Simulation summary

formula  symmetry  system  method  cell volume per atom [Å³ per atom]  expt.
KTaO3 (potassium tantalate)  #221  uniaxial [111] strain of -1.5%  rVV10  12.9  unstrained KTaO3 (Pm-3m): volume = 12.69 Å³/atom (298 K, diffraction)
LiLaSb2O7  I-4m2  -4.5% biaxial strain in the (001) plane  DFT (LDA)  12.9  -
Zn2GeSnO6  R3  -  DFT-PBEsol  10.7  -
PbSi2Ge3  #8  +1.5% isotropic strain within the (100) plane  DFT-PBE  25.8  -